Simulation summary

Within DFT-LDA, NaO4I in I41/a (-1.2% uniaxial strain along [110]) (remark: without LO-TO splitting) is found to have a top optical phonon of 826 cm-1. Measurements on unstrained NaO4I (I41/a) find a highest zone-centre phonon of 847.3 cm⁻¹ (powder, 293 K, Raman).
A 2D form of NiO$_2$ (both in-plane lattice constants changed by +3%) was studied in SCAN (remark: without LO-TO splitting), where its top optical phonon equals 667 cm-1.
Within MACE-MPA-0 (machine-learned potential), Ni$_7$Ru in #225 (remark: without LO-TO splitting) is found to have a top optical phonon of 256 cm-1.
Within MACE-MPA-0 (machine-learned potential), HfZrTiO$_6$ in #44 (remark: without LO-TO splitting) is found to have a top optical phonon of 644 cm-1.